First-principles data

PBEsol gives CdHfN2 in R-3m (-1.6% biaxial strain in the (0001) plane) (remark: doubtful: two programs disagree under PBEsol) an ε<sub>s</sub> of 56. PBEsol gives VPt in P4/mmm (-1% biaxial strain in the (001) plane) an average DOS within approximately ±0.2 eV of the Fermi level of 0.666 states/eV per atom, a mean Fermi velocity ⟨v<sub>F</sub>⟩ of 4.809 10⁵ m/s, an energy relative to the unstrained structure of 4.782 meV atom⁻¹ and a direction-averaged in-plane stress σ<sub>ip</sub> (positive for tension) of -5.725 GPa. PET-MAD-S 1.6 (machine-learned potential) predicts that ordered Cs<sub>0.5</sub>K<sub>0.5</sub>Br in R-3m (pressure: 2 GPa) has a lowest q = 0 optical phonon frequency ν<sub>opt</sub> (minus sign if imaginary) of 74.00 cm-1. HSE06 predicts that KNaSnF<sub>6</sub> in P312 (keeping the KNaTiF<sub>6</sub> lattice) has a calculated E<sub>gap</sub> of 8.1 eV. PBEsol predicts that Sr in Fm-3m has a bulk elastic modulus of 12 GPa. Experiment gives it a bulk modulus of 11.6 GPa (300 K). rigid-ion Morse (force field) gives Mg2GeO4 in Imma (+1% uniaxial strain along [001]) (remark: without LO-TO splitting) a highest optical phonon frequency at Γ of 885 cm-1. Experimentally, unstrained Mg2GeO4 (Fd-3m) has a highest zone-centre phonon of 777 cm⁻¹ (powder, Raman). RPA@r2SCAN predicts that Hf4InAl in P-6m2 has a formation enthalpy of -0.2 eV per atom. r²SCAN gives Zn<sub>3</sub>CoN in P4/mmm (ε_[001] = -1%, uniaxial) a mean strain normal to the load axis of 0.347 %. r²SCAN predicts that CrCo<sub>5</sub> in Cmmm has a calculated E<sub>gap</sub> of 0.0 eV. DD-r2SCANH predicts that Ba<sub>2</sub>CaV<sub>2</sub>O<sub>8</sub> in R-3m (keeping the Ba<sub>2</sub>SrV<sub>2</sub>O<sub>8</sub> lattice) has a calculated smallest valence-to-conduction band gap at the same k-point of 6.962 eV. HSE06 gives InAlB<sub>2</sub>N<sub>4</sub> in Pm (keeping the GaAlB<sub>2</sub>N<sub>4</sub> lattice) a calculated E<sub>gap</sub> of 4.1 eV. PBEsol predicts that Sr4SeTe3 in Cmmm has an ε<sub>s</sub> of 12. r²SCAN predicts that CsAgHgSe<sub>2</sub> in I-4m2 has a calculated E<sub>gap</sub> of 0.6 eV. MACE-MPA-0 (machine-learned potential) predicts that Ga<sub>2</sub>S<sub>2</sub>Te in I4<sub>1</sub>md (+1.5% biaxial (110) strain at constant perpendicular cell length) has an energy relative to the unstrained structure of 2.422 meV atom⁻¹ and a direction-averaged in-plane stress σ<sub>ip</sub> (positive for tension) of 0.916 GPa. PET-OMAD-S (machine-learned potential) gives 2H-ScCuO2 in P63/mmc an average volume per atom of 13 Å3/atom. In experiments on it, the volume is 12.79 Å³/atom (250 K, diffraction). N12-SX gives Sc<sub>3</sub>As<sub>2</sub>S in Immm (-3% (100) biaxial strain) a calculated E<sub>gap</sub> of 0.0 eV.